Relaxed structures from a DFT study of Re on Zn's site in ZnS (F-43m)

They can include metastable forms and reference structures, such as a clean host or a free molecule. Learned potentials proposed many of the starting structures, and made any amorphous part.

A periodic cell (ReS27Zn26, charge +3, atomic moments summing to 1.7 μB), relaxed in r2SCAN:
54
Lattice="-8.0852 0 8.0852 0 8.0852 8.0852 -8.0852 8.0852 0" pbc="T T T"
Zn -2.78 2.786 0.109
Zn -5.313 5.32 0.092
Zn -5.385 2.707 2.701
Zn -2.704 5.388 2.704
Zn -2.77 0.098 2.771
Zn -0.104 2.785 2.779
Zn -7.994 5.317 2.775
Zn -5.308 7.993 2.777
S -4.041 4.037 4.044
S -6.743 6.745 4.061
S -9.421 9.422 4.062
Zn -5.312 0.099 5.312
Zn -7.981 2.784 5.306
Zn -0.091 5.318 5.312
Zn -2.781 7.99 5.304
Zn -2.699 2.706 5.386
Zn -10.759 5.419 5.412
Zn -5.38 5.388 5.381
Zn -8.083 8.089 5.424
Zn -5.414 10.766 5.414
S -6.746 4.063 6.746
S -9.429 6.742 6.741
S -4.06 6.746 6.744
S -12.108 9.422 6.748
S -6.741 9.431 6.741
S -9.422 12.11 6.747
Zn -5.308 2.782 7.981
Zn -2.77 5.321 7.993
Zn -8.085 5.433 8.084
Zn -10.746 8.089 8.087
Zn -5.426 8.09 8.083
Zn -8.085 10.753 8.086
Re -8.078 16.125 8.091
S -9.423 4.064 9.425
S -12.108 6.745 9.428
S -6.74 6.741 9.431
S -14.894 9.371 9.355
S -9.429 9.431 9.429
S -4.061 9.422 9.425
S -12.128 12.126 9.45
S -6.745 12.11 9.426
S -9.399 14.865 9.395
Zn -8.088 8.09 10.744
Zn -5.411 5.418 10.758
Zn -10.758 10.765 10.756
S -9.425 6.745 12.11
S -6.747 9.422 12.109
S -12.128 9.464 12.128
S -14.803 12.126 12.127
S -9.454 12.124 12.13
S -12.127 14.81 12.128
S -12.125 12.125 14.805
S -9.351 9.36 14.91
S -14.856 14.864 14.86

A periodic cell (ReS27Zn26, charge +1), relaxed in r2SCAN with forces of up to 0.31 eV/Å left:
54
Lattice="-8.0852 0 8.0852 0 8.0852 8.0852 -8.0852 8.0852 0" pbc="T T T"
Zn -2.718 2.727 0.037
Zn -5.356 5.366 0.035
Zn -2.715 0.031 2.715
Zn -5.388 2.698 2.699
Zn -0.035 2.727 2.717
Zn -8.049 5.362 2.731
Zn -2.695 5.393 2.699
Zn -5.355 8.057 2.73
S -4.04 4.039 4.041
S -9.429 9.428 4.047
S -6.735 6.738 4.051
Zn -5.368 0.032 5.368
Zn -8.05 2.727 5.368
Zn -2.698 2.701 5.387
Zn -10.773 5.405 5.399
Zn -5.386 5.389 5.387
Zn -0.032 5.367 5.358
Zn -8.085 8.092 5.398
Zn -2.73 8.057 5.358
Zn -5.401 10.778 5.4
S -6.742 4.054 6.742
S -9.431 6.739 6.738
S -4.049 6.739 6.738
S -12.122 9.426 6.741
S -6.739 9.43 6.74
S -9.43 12.122 6.739
Zn -5.367 2.728 8.048
Zn -8.087 5.411 8.086
Zn -2.725 5.368 8.052
Zn -10.771 8.09 8.085
Zn -5.399 8.092 8.084
Zn -8.086 10.779 8.085
Re -8.086 16.155 8.088
S -9.43 4.051 9.431
S -12.119 6.739 9.435
S -6.738 6.74 9.431
S -14.836 9.414 9.416
S -9.43 9.43 9.431
S -4.047 9.428 9.43
S -12.131 12.125 9.44
S -6.736 12.12 9.432
S -9.415 14.826 9.419
Zn -5.4 5.407 10.771
Zn -8.087 8.09 10.77
Zn -10.77 10.779 10.769
S -9.432 6.741 12.125
S -6.743 9.426 12.125
S -12.127 9.456 12.128
S -14.814 12.122 12.125
S -9.442 12.123 12.133
S -12.126 14.822 12.128
S -9.414 9.412 14.842
S -12.124 12.122 14.816
S -14.837 14.829 14.84

A periodic cell (ReS27Zn26, charge -1), relaxed in r2SCAN with forces of up to 0.28 eV/Å left:
54
Lattice="-8.0852 0 8.0852 0 8.0852 8.0852 -8.0852 8.0852 0" pbc="T T T"
Zn -2.683 5.358 2.687
S -4.041 4.013 4.045
S -9.427 9.411 4.043
S -6.718 6.709 4.054
Zn -8.048 2.72 5.332
Zn -2.755 7.973 5.33
Zn -5.399 5.358 5.404
Zn -8.074 8.07 5.378
Zn -10.778 10.762 5.395
S -9.428 6.723 6.743
S -12.129 9.412 6.746
S -6.732 9.415 6.74
S -9.431 12.11 6.742
S -6.734 4.004 6.754
S -4.052 6.686 6.755
Zn -8.088 5.37 8.084
Zn -10.794 8.068 8.097
Zn -5.383 8.077 8.083
Zn -13.502 10.719 8.142
Zn -8.08 10.782 8.091
Zn -2.754 10.803 8.116
Zn -10.73 13.494 8.138
S -9.316 14.897 9.338
S -9.419 4.003 9.436
S -6.738 6.719 9.431
S -14.889 9.314 9.375
S -9.433 9.415 9.438
S -4.036 9.394 9.449
S -12.125 12.109 9.438
S -6.725 12.1 9.445
S -12.118 6.708 9.453
Zn -13.508 8.095 10.749
Zn -8.091 13.52 10.733
Zn -10.721 16.103 10.749
Zn -8.087 8.078 10.785
Zn -16.118 10.724 10.759
Zn -5.388 10.749 10.781
Zn -10.782 10.773 10.799
Zn -13.469 13.467 10.785
S -9.416 6.688 12.117
S -12.154 9.419 12.101
S -6.722 9.394 12.133
S -14.815 12.112 12.132
S -9.434 12.158 12.092
S -12.127 14.821 12.131
Zn -13.458 10.773 13.474
Zn -16.122 13.493 13.524
Zn -10.783 13.465 13.475
Zn -13.509 16.105 13.536
S -9.683 9.597 14.566
S -12.167 12.159 14.825
S -14.924 14.9 14.938
Re -8.334 8.348 15.925
Zn -13.527 13.524 16.164

A periodic cell (ReS27Zn26, charge -1, atomic moments summing to 1.4 μB), relaxed in r2SCAN with forces of up to 0.24 eV/Å left:
54
Lattice="-8.0852 0 8.0852 0 8.0852 8.0852 -8.0852 8.0852 0" pbc="T T T"
Zn -2.697 5.391 2.693
S -4.042 4.025 4.044
S -6.73 6.728 4.045
S -9.428 9.422 4.028
Zn -5.387 5.391 5.393
Zn -8.084 8.087 5.378
Zn -10.788 10.753 5.388
Zn -8.084 13.481 5.412
S -6.736 4.039 6.737
S -9.432 6.736 6.74
S -4.032 6.73 6.732
S -12.149 9.42 6.743
S -6.732 9.42 6.737
S -9.441 12.095 6.73
Re -8.084 0.083 8.086
Zn -8.084 5.389 8.086
Zn -10.797 8.086 8.086
Zn -5.371 8.086 8.082
Zn -13.47 10.799 8.111
Zn -8.086 10.779 8.084
Zn -10.749 13.485 8.094
Zn -5.422 13.484 8.078
S -9.436 4.04 9.432
S -12.133 6.727 9.437
S -6.737 6.741 9.432
S -9.436 9.42 9.436
S -4.021 9.42 9.43
S -12.109 12.146 9.441
S -6.728 12.092 9.441
S -9.366 14.805 9.383
S -14.781 9.481 9.485
Zn -10.735 16.116 10.739
Zn -5.385 5.399 10.784
Zn -13.479 8.097 10.779
Zn -8.088 8.087 10.795
Zn -16.151 10.804 10.79
Zn -10.784 10.786 10.785
Zn -5.382 10.753 10.783
Zn -8.083 13.48 10.758
S -9.441 6.73 12.131
S -12.129 9.443 12.127
S -6.74 9.423 12.143
S -14.811 12.146 12.146
S -9.441 12.148 12.11
S -12.126 14.837 12.129
Zn -10.777 8.105 13.476
Zn -13.47 10.786 13.472
Zn -8.105 10.802 13.463
Zn -10.786 13.48 13.471
Zn -13.521 16.117 13.516
S -9.472 9.484 14.775
S -12.146 12.148 14.817
S -14.885 14.804 14.876
Zn -10.788 10.799 16.145

A periodic cell (ReS27Zn26, charge -3), relaxed in r2SCAN with forces of up to 0.13 eV/Å left:
54
Lattice="-8.0852 0 8.0852 0 8.0852 8.0852 -8.0852 8.0852 0" pbc="T T T"
S -4.024 4.064 4.026
S -6.763 6.745 3.989
S -9.458 9.43 4.026
Zn -5.416 5.446 5.341
Zn -2.674 2.725 5.396
Zn -2.795 8.034 5.386
Zn -8.085 8.09 5.352
Zn -7.421 2.021 6.087
S -6.701 4.188 6.727
S -9.443 6.745 6.72
S -12.076 9.42 6.708
S -6.744 9.447 6.727
S -9.432 12.167 6.746
S -4.079 6.707 6.751
Re -8.132 0.378 7.804
Zn -5.586 2.525 7.992
Zn -13.498 5.464 8.043
Zn -8.092 5.406 8.072
Zn -10.767 8.111 8.093
Zn -5.399 8.091 8.083
Zn -8.081 10.83 8.093
Zn -2.748 10.775 8.079
Zn -10.778 13.527 8.188
S -9.339 14.982 9.234
S -9.411 4.011 9.43
S -12.097 6.739 9.445
S -4.067 9.433 9.441
S -9.427 9.46 9.446
S -12.182 12.077 9.367
S -6.741 12.182 9.425
S -6.756 6.742 9.454
S -14.826 9.327 9.476
Zn -13.45 13.441 10.749
Zn -8.254 13.565 10.701
Zn -10.732 16.092 10.685
Zn -10.724 5.397 10.767
Zn -13.458 8.121 10.784
Zn -8.084 8.132 10.82
Zn -16.101 10.727 10.776
Zn -5.406 10.822 10.751
Zn -10.77 10.905 10.805
S -9.421 6.739 12.149
S -6.632 9.399 12.07
S -12.13 9.472 12.092
S -9.359 12.126 12.107
S -14.839 12.153 12.147
S -12.094 14.796 12.084
Zn -10.719 13.418 13.388
Zn -13.439 10.806 13.465
Zn -13.44 16.092 13.481
Zn -16.095 13.577 13.577
S -9.745 9.576 14.595
S -12.137 12.182 14.81
S -14.831 14.95 14.929

A periodic cell (ReS27Zn26, charge -3, atomic moments summing to 1.5 μB), relaxed in r2SCAN with forces of up to 0.22 eV/Å left:
54
Lattice="-8.0852 0 8.0852 0 8.0852 8.0852 -8.0852 8.0852 0" pbc="T T T"
Zn -8.082 10.779 2.696
S -4.045 4.076 4.027
S -6.763 6.744 4.013
S -9.461 9.45 4.04
Zn -2.693 2.734 5.39
Zn -5.423 5.438 5.377
Zn -8.095 8.097 5.363
Zn -2.756 8.107 5.352
Zn -7.394 1.929 6.17
S -6.718 4.157 6.732
S -9.449 6.743 6.721
S -4.066 6.742 6.721
S -12.079 9.415 6.69
S -6.744 9.453 6.72
S -9.432 12.167 6.728
Re -7.993 0.284 7.935
Zn -5.534 2.556 8.002
Zn -8.097 5.398 8.069
Zn -10.779 8.109 8.079
Zn -5.39 8.099 8.076
Zn -8.09 10.825 8.08
Zn -2.769 10.78 8.06
Zn -10.758 13.549 8.146
S -9.35 14.95 9.309
S -9.454 4.037 9.415
S -12.132 6.746 9.417
S -6.757 6.751 9.431
S -9.43 9.452 9.43
S -12.135 12.104 9.36
S -6.755 12.171 9.424
S -4.089 9.455 9.45
S -14.769 9.467 9.572
Zn -10.768 5.415 10.749
Zn -5.352 5.372 10.721
Zn -2.65 8.055 10.694
Zn -8.243 13.522 10.743
Zn -13.469 8.104 10.796
Zn -8.079 8.129 10.806
Zn -5.431 10.823 10.775
Zn -10.758 10.899 10.801
S -9.44 6.75 12.118
S -6.661 9.401 12.089
S -12.141 9.489 12.089
S -9.356 12.093 12.139
S -14.824 12.169 12.104
S -12.063 14.785 12.058
Zn -13.469 10.827 13.441
Zn -10.723 13.41 13.391
Zn -13.422 16.084 13.431
Zn -16.119 13.534 13.5
S -9.696 9.496 14.734
S -12.158 12.182 14.797
S -14.808 14.865 14.799
Zn -13.529 13.528 16.112

A periodic cell (ReS27Zn26, charge -2, atomic moments summing to 0.8 μB), relaxed in r2SCAN with forces of up to 0.22 eV/Å left:
54
Lattice="-8.0852 0 8.0852 0 8.0852 8.0852 -8.0852 8.0852 0" pbc="T T T"
S -4.039 4.057 4.019
S -6.75 6.745 4.008
S -9.426 9.444 4.019
Zn -2.848 8.027 5.312
Zn -2.688 2.715 5.371
Zn -5.423 5.404 5.356
Zn -8.085 8.088 5.366
Zn -7.43 1.996 6.123
S -9.428 6.743 6.734
S -4.084 6.7 6.737
S -12.093 9.447 6.724
S -6.738 9.441 6.723
S -9.424 12.145 6.718
S -6.658 4.103 6.78
Zn -8.079 5.386 8.07
Zn -10.769 8.111 8.085
Zn -5.398 8.088 8.079
Zn -13.415 10.81 8.146
Zn -8.083 10.809 8.085
Zn -2.803 10.803 8.073
Zn -10.731 13.533 8.107
S -9.366 14.913 9.334
S -9.441 4.017 9.397
S -12.121 6.747 9.416
S -6.752 6.741 9.447
S -14.797 9.424 9.371
S -4.072 9.424 9.446
S -9.422 9.452 9.445
S -6.753 12.158 9.425
S -12.058 12.164 9.466
Zn -10.769 5.392 10.738
Zn -13.515 8.12 10.727
Zn -16.119 10.755 10.73
Zn -10.737 16.135 10.729
Zn -8.08 8.123 10.815
Zn -5.412 10.808 10.758
Zn -13.449 13.494 10.776
Zn -8.204 13.499 10.764
Zn -10.701 10.871 10.865
S -12.184 9.474 12.049
S -9.454 6.732 12.112
S -6.65 9.406 12.09
S -14.835 12.153 12.108
S -12.069 14.804 12.115
S -9.317 12.1 12.185
Zn -13.472 10.808 13.448
Zn -10.706 13.416 13.416
Zn -16.127 13.542 13.507
Zn -13.426 16.117 13.465
S -9.801 9.545 14.602
S -12.185 12.196 14.799
S -14.859 14.935 14.849
Re -8.196 8.42 15.887
Zn -13.545 13.554 16.134

A periodic cell (ReS27Zn26, charge -2, atomic moments summing to 2.4 μB), relaxed in r2SCAN with forces of up to 0.31 eV/Å left:
54
Lattice="-8.0852 0 8.0852 0 8.0852 8.0852 -8.0852 8.0852 0" pbc="T T T"
S -4.038 4.064 4.018
S -6.757 6.743 4.012
S -9.428 9.45 4.027
Zn -2.814 8.068 5.326
Zn -2.696 2.716 5.375
Zn -5.419 5.409 5.36
Zn -8.085 8.091 5.371
Zn -7.446 1.991 6.101
S -9.438 6.749 6.733
S -4.075 6.706 6.728
S -12.107 9.449 6.721
S -6.734 9.442 6.725
S -9.427 12.143 6.717
S -6.676 4.108 6.763
Re -8.074 0.313 7.81
Zn -8.087 5.391 8.063
Zn -10.782 8.113 8.08
Zn -5.389 8.087 8.079
Zn -13.444 10.823 8.129
Zn -8.084 10.805 8.082
Zn -2.804 10.812 8.08
Zn -10.722 13.545 8.107
S -9.461 4.046 9.399
S -6.746 6.734 9.435
S -12.148 6.751 9.407
S -9.431 9.451 9.436
S -12.062 12.164 9.444
S -6.757 12.152 9.429
S -9.363 14.896 9.364
S -4.078 9.436 9.451
S -14.775 9.484 9.469
Zn -8.087 2.707 10.741
Zn -10.785 5.418 10.738
Zn -10.728 16.152 10.719
Zn -13.507 8.116 10.764
Zn -8.08 8.118 10.791
Zn -5.414 10.81 10.763
Zn -13.44 13.492 10.773
Zn -8.209 13.477 10.783
Zn -10.714 10.874 10.854
S -9.458 6.751 12.106
S -6.662 9.403 12.071
S -12.171 9.48 12.07
S -14.839 12.158 12.095
S -12.058 14.81 12.101
S -9.329 12.076 12.198
Zn -13.482 10.819 13.444
Zn -10.712 13.42 13.41
Zn -13.433 16.126 13.441
Zn -8.083 5.43 13.465
S -9.783 9.513 14.705
S -12.17 12.183 14.789
S -14.796 14.808 14.768
Zn -13.526 13.502 16.134

A periodic cell (ReS27Zn26, atomic moments summing to 2.4 μB), relaxed in r2SCAN:
54
Lattice="-8.0852 0 8.0852 0 8.0852 8.0852 -8.0852 8.0852 0" pbc="T T T"
Zn -8.056 5.374 2.695
Zn -2.707 5.396 2.695
Zn -5.383 8.093 2.714
S -4.042 4.022 4.044
S -6.731 6.73 4.043
S -9.427 9.418 4.03
Zn -8.07 2.744 5.36
Zn -10.786 5.405 5.387
Zn -5.379 5.395 5.389
Zn -0.031 5.371 5.389
Zn -8.082 8.086 5.387
Zn -10.793 10.748 5.387
S -6.734 4.053 6.74
S -9.437 6.74 6.737
S -4.023 6.729 6.737
S -12.153 9.416 6.746
S -6.729 9.421 6.736
S -9.438 12.089 6.73
Re -8.076 0.072 8.092
Zn -10.789 2.728 8.08
Zn -5.382 2.728 8.09
Zn -8.085 5.407 8.085
Zn -10.793 8.085 8.088
Zn -5.377 8.084 8.081
Zn -8.085 10.768 8.085
Zn -10.76 13.46 8.069
Zn -5.41 13.46 8.099
S -9.435 4.054 9.431
S -12.146 6.73 9.435
S -6.732 6.74 9.434
S -9.439 9.421 9.435
S -4.017 9.417 9.426
S -12.116 12.142 9.436
S -6.732 12.09 9.441
S -9.367 14.786 9.387
S -14.786 9.491 9.504
Zn -10.741 16.137 10.749
Zn -8.104 2.748 10.81
Zn -5.385 5.404 10.782
Zn -8.088 8.086 10.783
Zn -10.781 10.785 10.779
Zn -5.379 10.75 10.783
S -9.437 6.729 12.129
S -12.124 9.447 12.132
S -6.742 9.418 12.141
S -14.813 12.144 12.14
S -9.441 12.144 12.117
S -12.127 14.847 12.128
Zn -10.782 8.092 13.463
Zn -13.474 10.785 13.476
Zn -13.515 16.135 13.505
S -9.463 9.488 14.763
S -12.136 12.142 14.819
S -14.888 14.782 14.866

A periodic cell (ReS27Zn26, charge +2, atomic moments summing to 0.9 μB), relaxed in r2SCAN with forces of up to 0.21 eV/Å left:
54
Lattice="-8.0852 0 8.0852 0 8.0852 8.0852 -8.0852 8.0852 0" pbc="T T T"
Zn -2.741 2.745 0.07
Zn -5.326 5.333 0.063
Zn -2.744 0.064 2.749
Zn -5.386 2.705 2.7
Zn -2.698 5.39 2.698
Zn -5.341 8.036 2.749
Zn -0.068 2.754 2.755
Zn -8.031 5.345 2.751
S -4.041 4.041 4.044
S -6.742 6.743 4.051
S -9.423 9.422 4.057
Zn -5.343 0.064 5.336
Zn -8.014 2.755 5.33
Zn -0.055 5.347 5.335
Zn -2.744 8.033 5.338
Zn -2.698 2.703 5.386
Zn -10.762 5.412 5.411
Zn -5.388 5.389 5.386
Zn -8.081 8.092 5.416
Zn -5.405 10.769 5.41
S -6.748 4.053 6.743
S -9.43 6.743 6.742
S -4.052 6.744 6.735
S -12.117 9.42 6.739
S -6.739 9.431 6.745
S -9.423 12.12 6.738
Zn -5.345 2.746 8.018
Zn -2.755 5.338 8.023
Zn -8.086 5.424 8.085
Zn -10.761 8.091 8.088
Zn -5.41 8.091 8.082
Zn -8.086 10.77 8.085
Re -8.084 16.148 8.086
S -9.421 4.053 9.43
S -12.119 6.744 9.436
S -6.739 6.744 9.429
S -14.864 9.411 9.369
S -9.43 9.431 9.427
S -4.054 9.421 9.434
S -12.135 12.12 9.444
S -6.745 12.119 9.434
S -9.427 14.837 9.381
Zn -5.408 5.413 10.759
Zn -8.09 8.091 10.753
Zn -10.766 10.77 10.758
S -9.428 6.744 12.119
S -6.745 9.422 12.113
S -12.125 9.455 12.13
S -14.803 12.123 12.129
S -9.452 12.121 12.13
S -12.127 14.809 12.129
S -12.116 12.116 14.81
S -9.388 9.409 14.891
S -14.825 14.834 14.879

A periodic cell (ReS27Zn26, charge +2, atomic moments summing to 2.5 μB), relaxed in r2SCAN with forces of up to 0.25 eV/Å left:
54
Lattice="-8.0852 0 8.0852 0 8.0852 8.0852 -8.0852 8.0852 0" pbc="T T T"
Zn -2.763 2.745 0.044
Zn -5.341 5.367 0.063
Zn -5.393 2.709 2.692
Zn -8.023 5.367 2.744
Zn -2.687 5.353 2.689
Zn -2.755 0.089 2.754
Zn -0.045 2.743 2.762
Zn -5.297 7.995 2.79
S -4.04 4.024 4.045
S -6.733 6.727 4.077
S -9.42 9.424 4.064
Zn -5.332 0.089 5.331
Zn -8.041 2.745 5.32
Zn -0.061 5.367 5.34
Zn -2.789 7.999 5.296
Zn -2.69 2.708 5.395
Zn -10.762 5.414 5.408
Zn -5.396 5.353 5.398
Zn -8.079 8.088 5.422
Zn -5.405 10.771 5.407
S -9.424 6.733 6.747
S -4.072 6.729 6.735
S -12.106 9.424 6.75
S -6.742 9.436 6.745
S -9.423 12.133 6.746
S -6.755 4.01 6.755
Zn -5.325 2.742 8.038
Zn -2.744 5.367 8.023
Re -8.085 0.074 8.085
Zn -8.086 5.402 8.085
Zn -10.749 8.087 8.091
Zn -5.42 8.088 8.079
Zn -8.085 10.777 8.085
S -9.414 4.01 9.417
S -12.094 6.727 9.438
S -6.745 6.734 9.424
S -9.426 9.436 9.428
S -4.061 9.427 9.422
S -12.12 12.137 9.448
S -6.744 12.132 9.427
S -9.394 14.88 9.401
S -14.766 9.35 9.489
Zn -8.091 8.088 10.749
Zn -5.409 5.415 10.761
Zn -10.764 10.772 10.764
S -9.435 6.729 12.098
S -6.748 9.426 12.108
S -12.128 9.461 12.127
S -14.805 12.137 12.137
S -9.449 12.139 12.119
S -12.127 14.818 12.129
S -9.49 9.363 14.765
S -12.137 12.139 14.806
S -14.854 14.88 14.862

A periodic cell (ReS27Zn26, charge +5), relaxed in r2SCAN with forces of up to 0.23 eV/Å left:
54
Lattice="-8.0852 0 8.0852 0 8.0852 8.0852 -8.0852 8.0852 0" pbc="T T T"
Zn -2.878 2.881 0.181
Zn -5.261 5.269 0.154
Zn -5.384 2.703 2.701
Zn -2.708 5.38 2.709
Zn -2.838 0.158 2.84
Zn -7.928 5.266 2.824
Zn -0.176 2.873 2.871
Zn -5.231 7.927 2.854
S -4.037 4.02 4.047
S -6.743 6.747 4.068
S -9.408 9.405 4.07
Zn -5.245 0.158 5.246
Zn -7.903 2.882 5.205
Zn -2.879 7.909 5.206
Zn -0.157 5.263 5.258
Zn -2.696 2.698 5.39
Zn -10.752 5.426 5.419
Zn -5.377 5.379 5.375
Zn -5.427 10.76 5.427
Zn -8.075 8.081 5.452
S -9.43 6.736 6.739
S -4.068 6.747 6.747
S -6.737 9.427 6.741
S -6.754 4.064 6.755
S -12.1 9.405 6.762
S -9.414 12.095 6.757
Zn -5.218 2.869 7.911
Zn -2.826 5.264 7.93
Zn -8.085 5.456 8.085
Zn -10.718 8.08 8.095
Zn -5.45 8.083 8.079
Zn -8.083 10.724 8.087
Re -8.08 16.131 8.094
S -14.938 9.333 9.314
S -9.415 4.063 9.417
S -12.102 6.748 9.428
S -6.738 6.737 9.432
S -9.429 9.427 9.433
S -4.066 9.409 9.413
S -6.749 12.095 9.419
S -9.358 14.903 9.354
S -12.117 12.134 9.461
Zn -8.091 8.083 10.72
Zn -10.744 10.76 10.743
Zn -5.418 5.425 10.752
S -9.424 6.748 12.103
S -6.758 9.409 12.104
S -12.131 9.482 12.124
S -14.793 12.135 12.14
S -9.463 12.138 12.115
S -12.126 14.797 12.129
S -12.14 12.137 14.793
S -14.898 14.905 14.901
S -9.305 9.315 14.954

A periodic cell (ReS27Zn26, charge +4, atomic moments summing to 0.9 μB), relaxed in r2SCAN:
54
Lattice="-8.0852 0 8.0852 0 8.0852 8.0852 -8.0852 8.0852 0" pbc="T T T"
Zn -2.814 2.822 0.14
Zn -5.296 5.296 0.115
Zn -5.386 2.704 2.706
Zn -2.709 5.386 2.702
Zn -2.787 0.117 2.796
Zn -0.146 2.84 2.837
Zn -7.958 5.291 2.801
Zn -5.277 7.961 2.811
S -4.04 4.032 4.045
S -6.742 6.742 4.072
S -9.411 9.415 4.071
Zn -7.935 2.848 5.24
Zn -5.297 0.117 5.291
Zn -0.127 5.287 5.281
Zn -2.816 7.955 5.267
Zn -2.696 2.703 5.381
Zn -10.759 5.429 5.418
Zn -5.375 5.385 5.384
Zn -8.076 8.085 5.44
Zn -5.415 10.759 5.425
S -6.752 4.068 6.749
S -9.43 6.743 6.741
S -12.108 9.415 6.75
S -6.737 9.43 6.743
S -9.418 12.098 6.748
S -4.061 6.747 6.752
Zn -5.277 2.815 7.952
Zn -2.788 5.295 7.971
Zn -8.085 5.448 8.084
Zn -10.737 8.088 8.087
Zn -5.434 8.088 8.084
Zn -8.084 10.738 8.086
Re -8.081 16.126 8.092
S -14.89 9.335 9.325
S -9.416 4.069 9.422
S -12.106 6.747 9.422
S -6.739 6.742 9.43
S -9.431 9.43 9.428
S -4.06 9.414 9.423
S -6.748 12.098 9.425
S -9.417 14.887 9.359
S -12.129 12.129 9.453
Zn -8.093 8.087 10.729
Zn -10.757 10.759 10.744
Zn -5.412 5.426 10.752
S -9.424 6.744 12.101
S -6.756 9.417 12.102
S -12.128 9.472 12.127
S -14.79 12.133 12.137
S -9.469 12.137 12.117
S -12.128 14.809 12.128
S -12.125 12.129 14.801
S -9.354 9.325 14.943
S -14.843 14.886 14.899

A periodic cell (ReS27Zn26, charge -2, atomic moments summing to 2.4 μB), relaxed in r2SCAN:
54
Lattice="-8.0852 0 8.0852 0 8.0852 8.0852 -8.0852 8.0852 0" pbc="T T T"
Zn -5.417 2.732 2.712
Zn -5.353 8.049 2.801
Zn -8.112 10.833 2.789
S -4.038 4.056 4.062
S -6.768 6.704 4.053
S -9.458 9.43 4.07
Zn -5.414 5.403 5.409
Zn -8.087 8.081 5.394
Zn -2.757 8.069 5.398
Zn -10.777 10.8 5.428
Zn -7.555 1.991 6.048
S -6.758 4.136 6.728
S -9.449 6.728 6.738
S -12.097 9.376 6.689
S -6.735 9.438 6.743
S -4.058 6.705 6.763
S -9.423 12.151 6.756
Zn -5.802 2.294 7.844
Re -7.869 0.31 7.953
Zn -8.09 5.4 8.086
Zn -10.776 8.097 8.092
Zn -5.389 8.082 8.094
Zn -8.087 10.793 8.101
Zn -2.77 10.814 8.123
Zn -10.781 13.481 8.188
S -12.181 12.029 9.325
S -9.338 14.902 9.328
S -9.437 9.435 9.448
S -6.746 12.153 9.437
S -9.438 4.04 9.454
S -12.129 6.739 9.451
S -6.742 6.73 9.452
S -4.078 9.437 9.473
S -14.786 9.448 9.736
Zn -13.415 13.407 10.695
Zn -10.708 16.141 10.705
Zn -10.771 5.408 10.792
Zn -8.081 8.106 10.798
Zn -10.781 10.908 10.783
Zn -8.206 13.481 10.776
S -12.035 14.745 12.036
S -6.656 9.37 12.102
S -12.106 9.464 12.14
S -9.434 6.747 12.154
S -9.343 12.042 12.15
S -14.804 12.172 12.157
Zn -10.684 13.395 13.396
Zn -13.369 16.052 13.379
Zn -13.454 10.802 13.482
Zn -16.146 13.514 13.516
S -12.125 12.17 14.821
S -14.756 14.827 14.782
S -9.681 9.428 14.853
Zn -13.501 13.5 16.155

A periodic cell (ReS27Zn26, charge -2, atomic moments summing to 2.4 μB), relaxed in r2SCAN with forces of up to 0.30 eV/Å left:
54
Lattice="-8.0852 0 8.0852 0 8.0852 8.0852 -8.0852 8.0852 0" pbc="T T T"
Zn -5.363 2.752 2.69
Zn -8.091 5.486 2.676
Zn -10.695 8.1 2.667
Zn -5.364 8.121 2.776
Zn -8.084 10.841 2.785
S -4.011 4.097 4.049
S -6.708 6.746 4.098
S -9.442 9.486 4.103
Zn -8.065 2.728 5.408
Zn -2.694 2.757 5.441
Zn -10.739 5.44 5.356
Zn -5.347 5.436 5.439
Zn -8.068 8.128 5.398
S -6.731 4.135 6.722
S -12.087 9.436 6.69
S -6.708 9.483 6.741
S -9.417 6.772 6.76
S -3.998 6.782 6.763
S -9.423 12.191 6.759
Zn -6.135 1.982 7.459
Re -7.872 0.267 7.927
Zn -10.771 2.761 8.081
Zn -13.463 5.449 8.072
Zn -8.054 5.425 8.098
Zn -5.354 8.134 8.089
Zn -10.785 8.152 8.084
Zn -8.076 10.841 8.082
Zn -10.749 13.539 8.213
S -12.153 12.129 9.338
S -12.124 6.792 9.444
S -6.718 6.788 9.439
S -9.427 9.488 9.434
S -4.007 9.48 9.443
S -6.715 12.177 9.434
S -9.324 14.936 9.388
S -9.41 4.078 9.456
S -14.788 9.496 9.717
Zn -10.825 10.918 10.727
Zn -13.393 13.459 10.703
Zn -10.76 5.453 10.769
Zn -8.077 8.146 10.775
S -9.419 6.783 12.133
S -12.095 9.512 12.13
S -6.702 9.473 12.091
S -14.789 12.206 12.134
S -9.404 12.175 12.097
S -12.079 14.837 12.064
Zn -13.43 16.16 13.429
Zn -8.063 5.429 13.491
Zn -10.794 8.15 13.474
Zn -13.45 10.851 13.457
S -9.526 9.538 14.753
S -12.101 12.194 14.811
S -14.75 14.801 14.752
